Computed values

Within SCAN, a (11-20) slab of indium gallium aluminum nitride (In2GaAlN4) (No. 160) (d_slab = 6.7 Å) is found to have a calculated band gap of 1.1 eV.

Within PBE, the (010) surface of orthorhombic CoTe2 (Pnnm) (6.3 Å film) is found to have a calculated band gap of 0.0 eV. Measurements on bulk CoTe2 (Pnnm) find a band gap of 0 eV (a metal, no gap).